Calculated properties

LuGa2AlO6 (R3); revPBE; volume: 10.8 Å^3/atom
TiMoCo (Ima2); DFT (r2SCAN); volume: 14.0 Å^3/atom
ordered Ge0.3125Si0.6875 (Pm), +1% biaxial strain parallel to (010); DFT (PBE); volume: 21.7 Å^3/atom
ordered Ga1.5Al0.5O3 (Cm); PBE+D3(BJ); volume: 10.6 Å^3/atom
V3As2Se3 (P-62m); DFT (PBEsol) (remark: not the ground state); volume: 17.0 Å^3/atom
MgCd2Hg3Se6 (P3m1); SevenNet-l3i5 (machine-learned potential); volume: 29.9 Å^3/atom
W2CSi (R-3m); DFT (PBEsol); volume: 12.6 Å^3/atom
ordered Mg0.25Zn0.75O (P3m1); PBEsol+D3; volume: 11.7 Å^3/atom
cubic BaZrO3 (Pm-3m), -0.8% strain applied along the [111] axis; DFT-LDA; volume: 14.4 Å^3/atom; vs experimental value: unstrained BaZrO3 (Pm-3m): volume 14.73 Å³/atom (diffraction)
MnCoSi (P63/mmc); DFT-LDA; volume: 10.6 Å^3/atom; vs experimental value: MnCoSi (Pnma): volume 12.34 Å³/atom (diffraction)
PbTiO2S (P4mm), at 10 GPa; PET-MAD-S 1.6 (machine-learned potential); volume: 14.7 Å^3/atom
Hf2Cr3CN4 (R-3m); DFT (PBEsol); volume: 9.8 Å^3/atom
HfMoO5 (Pm), -3% biaxial strain in the (001) plane; DFT (PBE); volume: 13.4 Å^3/atom
rock-salt ScN (Fm-3m); DFT-LDA; volume: 10.9 Å^3/atom; vs experimental value: volume 10.94 Å³/atom (diffraction)
GaIn2N3 (P3m1); DFT (PBEsol); volume: 14.1 Å^3/atom
ordered CuIn0.5Ga0.5S2 (I-4), -1% biaxial strain parallel to (001); MACE-MPA-0+D3(BJ) (machine-learned potential); volume: 19.6 Å^3/atom